Q: What does r2SCAN0 give for rhombohedral Li3SbSSe3 [R3m, no. 160]?
A: The average volume per atom is 31 Å³ per atom.

Q: What does PBEsol give for orthorhombic Ca-Pt-Au compound Ca2PtAu [Amm2, no. 38] (under uniaxial strain of +1.2% in the [100] direction) (remark: without LO-TO splitting)?
A: The highest-frequency Γ mode without LO–TO splitting is 209 cm⁻¹.

Task: estimate the mBEEF result for orthorhombic In3Al2P4As [Imm2, no. 44].
Answer: formation energy from the elements -0.5 eV per atom

Q: What does r2SCAN+D3(BJ) give for trigonal copper(I) hexafluoroantimonate [P3m1, no. 156]?
A: The formation energy from the elements is -2.2 eV per atom.

Q: What does HSE06 give for trigonal PbSn2Te3 (lead tin telluride) [P-3m1, no. 164]?
A: The calculated electronic band gap is 0.5 eV.

Q: What does r2SCAN give for CoGe2 [P42/mnm] (+3% biaxial strain in the (001) plane)?
A: The ε⊥ (normal to the (001) plane) is -3.008 %.

Task: estimate the PBEsol+DMFT result for cubic V6GeSi [Pm-3, no. 200] (6 GPa).
Answer: largest screened d-shell local moment in the paramagnetic phase 0.278 μ_B, instantaneous d-shell moment (maximum over sites) 1.868 μ_B and quasiparticle mass enhancement factor m*/mb 1.301

Task: estimate the r2SCAN result for hexagonal Ta4AuHgC2 (tantalum gold mercury carbide) [P-6m2, no. 187] (lattice parameters set to Hf4AuHgC2 values).
Answer: average distance from each atom to its closest neighbor 2.429 Å and average distance from the Ta site to its 3 nearest neighbors 2.211 Å

Q: What does optB88-vdW give for rhombohedral PtSe (platinum selenide) [R-3m, no. 166]?
A: The formation energy from the elements is -0.2 eV per atom.

Q: What does PET-OMat-S (machine-learned potential) give for YCo2Ge2 [I4/mmm]?
A: The average volume per atom is 16 Å³ per atom.

Q: What does r2SCAN+D3(BJ) give for triclinic C14H16Cu2N8S4 [P-1, no. 2] (2 GPa)?
A: The a-axis lattice constant is 6.875 Å, the unit cell dimension b is 8.114 Å, the lattice constant c is 8.565 Å, the calculated density is 2.147 g/cm^3, the average distance from each atom to its closest neighbor is 1.223 Å and the shortest C–neighbor distance in the first coordination shell is 1.077 Å.
Experiment gives C14H16Cu2N8S4 (P-1) a = 7.668, b = 8.251, c = 8.861 Å (100 K, X-ray diffraction, on the paper's own axes).

Task: estimate the r2SCAN result for monoclinic Ca2Pb4Se3S3 [P2/m, no. 10].
Answer: calculated direct band gap 1.354 eV

Task: estimate the r2SCAN result for a two-dimensional (2D) nanosheet of indium monoselenide (uniaxial strain of +0.8% parallel to the shortest primitive vector).
Answer: E_strain 0.350 meV per atom and σ2D (uniaxial, tensile positive) 0.418 N/m

Q: What does r2SCAN give for Rh5Au [P4/mmm]?
A: The electronic DOS in a window of about ±0.2 eV centered on the Fermi energy is 1.309 states/eV per atom.

Task: estimate the r2SCAN result for rhombohedral Ge7S2SeTe4 [R3m, no. 160] ((0001) in-plane biaxial strain of +1.6%).
Answer: mh* (harmonic average over directions) 0.375 m₀, E_strain 3.597 meV per atom and direction-averaged in-plane stress σip (positive for tension) 1.460 GPa

Q: What does PET-OMat-S (machine-learned potential) give for EuPt [P63/mmc]?
A: The formation energy from the elements is -1.0 eV per atom.